How well do first-principles methods describe Hf2Ni2Sn (P42/mnm)?

Lattice constant c: measured: 6.761 Å (X-ray diffraction) | calculated: PBE 6.748 Å; r2SCAN 6.748 Å
Lattice constant a: measured: 7.031 Å (X-ray diffraction) | calculated: PBE 7.07 Å; r2SCAN 7.016 Å